First-principles data

Al2AsSb (space group P-4m2), at p = 3 GPa / GW (G₀W₀@PBEsol) / theoretical smallest direct gap 1.250 eV
Rb2HgO2 (space group I4/mmm), lattice parameters set to Cs2HgO2 values / PBE / theoretical smallest direct gap 2.045 eV
Li2O (space group Fm-3m), biaxially strained by -2% in the (001) plane / HSE06@PBE / theoretical smallest direct gap 7.410 eV
c-BN, biaxially strained by +1% in the (111) plane / non-SCC DFTB (tight binding) / theoretical smallest direct gap 8.663 eV [experiment: BN (hexagonal layered, P63/mmc): smallest direct gap 6.36 eV (film, 300 K, photocurrent excitation spectroscopy)]
rocksalt MgS / PBEsol / theoretical smallest direct gap 3.698 eV
3C-SiC, ε = +2% along [001], all other strain components zero / HSE06@PBE / theoretical smallest direct gap 5.715 eV [experiment: unstrained SiC (3C, F-43m): smallest direct gap 6.0 eV (298 K)]
cubic CdTe (space group F-43m) / LDA / theoretical smallest direct gap 0.633 eV [experiment: band gap 1.44 eV]
CuAu-ordered GaAlN2 / RPBE / theoretical smallest direct gap 2.652 eV
Ga2AlP2Sb (space group I-4m2) / GW (G₀W₀@PBEsol) / theoretical smallest direct gap 1.182 eV
zinc-blende InP (space group F-43m), +1% biaxial strain in the (110) plane / GW (G₀W₀@PBE) / theoretical smallest direct gap 1.121 eV [experiment: unstrained InP (sphalerite, F-43m): band gap 1.35 eV (at Γ)]
cubic BP, ε_[111] = +2%, uniaxial / GW (G₀W₀@PBE) / theoretical smallest direct gap 3.974 eV [experiment: BP (F-43m): smallest direct gap 4.25 eV (film, photo- and electroreflectance)]
ScAlN2 (space group P3m1) / GW (G₀W₀@PBE) / theoretical smallest direct gap 4.365 eV
dolomite CaMgC2O6 (space group R-3), -3% biaxial strain in the (0001) plane, other dimensions held / PBE / theoretical smallest direct gap 5.487 eV
rhombohedral BaTiO3 / HSE06 / theoretical smallest direct gap 3.952 eV [experiment: BaTiO3 (tetragonal, P4mm): smallest direct gap 3.13 eV (single crystal, 298 K, from k^2 extrapolation, optical absorption edge)]
GaBPSb (space group P3m1), -3% uniaxial strain along [0001] / HSE06@PBE / theoretical smallest direct gap 1.283 eV
ZnO (space group F-43m), ε = -4.5% along [111], all other strain components zero / revPBE / theoretical smallest direct gap 0.648 eV [experiment: unstrained ZnO (zinc blende, F-43m): band gap 3.27 eV]
2H-SnS2 (space group P-3m1), -1.5% biaxial strain in the (0001) plane, other dimensions held / B3LYP / theoretical smallest direct gap 3.119 eV [experiment: unstrained SnS2 (CdI2 type (C6), P-3m1): smallest direct gap 2.88 eV (direct transition, optical absorption)]
TlO4Cl (space group F-43m) / HSE06@PBE / theoretical smallest direct gap 6.418 eV
SrMg2N2 (space group P-3m1), ε_[11-20] = -1.6%, uniaxial / HSE06@PBE / theoretical smallest direct gap 2.995 eV
antifluorite Mg2Si / HSE03 / theoretical smallest direct gap 2.424 eV [experiment: smallest direct gap 2.17 eV (roughly, at 77 K, by reflectivity)]
VFeBi (space group F-43m) / rSCAN / theoretical smallest direct gap 1.212 eV
wurtzite InN (space group P63mc), +4.5% biaxial strain in the (0001) plane / HSEsol (remark: doubtful: the step to a band edge, which was taken from another method's bands, may not hold here) / theoretical smallest direct gap 0.358 eV [experiment: unstrained InN (P63mc): band gap 0.7 eV (300 K, direct)]
CsAu (space group Pm-3m) / PBEsol+D3 / theoretical smallest direct gap 1.196 eV
AlBNP (space group P3m1) / HSE06 / theoretical smallest direct gap 2.286 eV